Computed values

BiSbSe₃, point defect Mg_Bi in a sheet, 1 in 4 by PBE (remark: doubtful) => work function 5.4 eV
ordered Zr₀.₅Ti₀.₅Si (Pmc2₁, orthorhombic), (010) face, 5.1 Å film by BLYP => work function 3.3 eV
ordered PbS₀.₅Se₀.₅ (R-3m, rhombohedral), (11-20) face, 6.5 Å film by PBE => work function 4.3 eV
NbS₂ (R-3m, rhombohedral), two-dimensional crystal, 4 layers by LDA => work function 5.6 eV
TiCoSi (Pnma, orthorhombic), (100) face, 12.1 Å film by LDA => work function 4.9 eV
CoNi₃Si₄, slab cut parallel to the (100) plane, about 8 Å thick (on the ordered crystal's own axes), with Sn for the outermost Si by RPBE => work function 4.3 eV
CrSi2-type TaGe₂, (0001) face, 6.7 Å film by r2SCAN+rVV10 => work function 4.4 eV
PtNi₃Al₄ (Cmmm, orthorhombic), (100) face, 8.7 Å film by r2SCAN => work function 4.3 eV
rock salt CdSe, (110) face, 8.0 Å film by PBEsol => work function 5.0 eV
rhombohedral Sb, (11-20) face, 4.4 Å film by PBE => work function 4.3 eV [measured: Sb (rhombohedral, R-3m): work function 4.6 eV]
rock salt TiC (Fm-3m, cubic), (001) face, 10.7 Å film by r2SCAN => work function 4.6 eV [measured: work function 3.8 eV ((001) face, experiment quoted from Oshima et al.)]
FeMoSi2 (P21), (100) surface, 14.0 Å film by PBEsol => work function 4.0 eV
NbMo₂CN₂ (P3m1, trigonal), (11-20) face, 4.4 Å film by r2SCAN => work function 4.0 eV
Bi2Te3-type In₂Te₃, two-dimensional crystal, 1 layer by PBE => work function 5.3 eV
Ti4VN5 (Immm), (001) surface, 14.8 Å film by r2SCAN => work function 3.0 eV
PdSe (P63/mmc), (11-20) surface, 5.7 Å film by PBEsol => work function 5.0 eV
PtCu (R-3m, rhombohedral), (10-11) face, 6.9 Å film by r2SCAN => work function 5.3 eV
Pd₂Si (P-62m, hexagonal), (10-10) face, 5.6 Å film by revPBE => work function 4.5 eV [measured: Pd2Si (P-62m): work function 5.1 eV]
TiGeSi (F222, orthorhombic), (110) face, 6.3 Å film by r2SCAN => work function 4.7 eV
L21 MnRh₂Sn, (110) face, 8.8 Å film by PBEsol => work function 4.7 eV
Ni₃Bi₄ (C2/m, monoclinic), (001) face, 16.6 Å film by PBE => work function 4.1 eV
ordered In₀.₇₅Ga₀.₂₅Bi (I-42m, tetragonal), (001) face, 14.7 Å film by r2SCAN+D3(BJ) => work function 4.4 eV
C, two-dimensional crystal by HSE06 (remark: doubtful) => work function 4.3 eV
Li₂Mg (Cmcm, orthorhombic), (100) face, 4.9 Å film by r2SCAN+D3(BJ) => work function 2.7 eV